Computed values

Ti2TaNbMo4 (P2_1/m), (2,2) superlattice by MACE-MPA-0 (machine-learned potential) -> formation enthalpy -0.08 eV atom⁻¹
Ag3Au3InSn (P-6m2), 1 + 1 superlattice by PET-OMAD-S (machine-learned potential) -> formation enthalpy -0.08 eV atom⁻¹
PtRuNi2Si4 (Pm) by PBEsol -> formation enthalpy -0.62 eV atom⁻¹
HfGeSi4C6 (P3m1), (2,2) superlattice by PBE -> calculated band gap 0.51 eV
WSTe, sheet, bilayer, one layer rotated by 180°, S directly above W by LDA (remark: doubtful) -> conduction band minimum below the vacuum level 3.34 eV
FeNiB2 (P2_1/m), (2,2) superlattice by PBEsol -> average bond length from Fe to its 7 closest atoms 2.096 angstrom, average bond length from Ni to its 7 closest atoms 2.125 angstrom
InGaSe2, sheet, parallel bilayer, Se-on-Ga stacking by PBE+D3 (remark: doubtful: it includes the strain energy of another functional's geometry) -> bilayer binding energy 0.269 J m-2
BiSbSe2Te, sheet, two layers, turned 180°, Se over Se by r2SCAN+D3(BJ) -> conduction band minimum below the vacuum level 4.66 eV
SnPbSSe (P3m1), (4,4) superlattice by PET-MAD-S 1.6 (machine-learned potential) -> volume per atom 28.3 Å³ per atom
WSSe, sheet, double layer, 180° relative rotation, S facing a hollow of the other layer by PBE (remark: doubtful) -> conduction band minimum below the vacuum level 3.22 eV
Bi2Se2Te, sheet, two layers, turned 180°, Se over Te by HSE06@PBE -> valence band maximum below the vacuum level 5.91 eV
Pt (platinum) by WC -> volume per atom 15.2 Å³ per atom; vs measured: volume 15.09 Å³/atom (diffraction)
Ga4SbPAs2 (Pm), (1,1) superlattice by PET-OMat-S (machine-learned potential) -> volume per atom 24.6 Å³ per atom
TaWSiGe (Pmm2), (1,1) superlattice by r²SCAN -> volume per atom 15.9 Å³ per atom
ScInN2 (P3m1), (1,1) superlattice by PBEsol -> Debye temperature from elastic constants 406.3 K
SnGeSi6 (P3m1), (1,1) superlattice by PBE -> volume per atom 22.5 Å³ per atom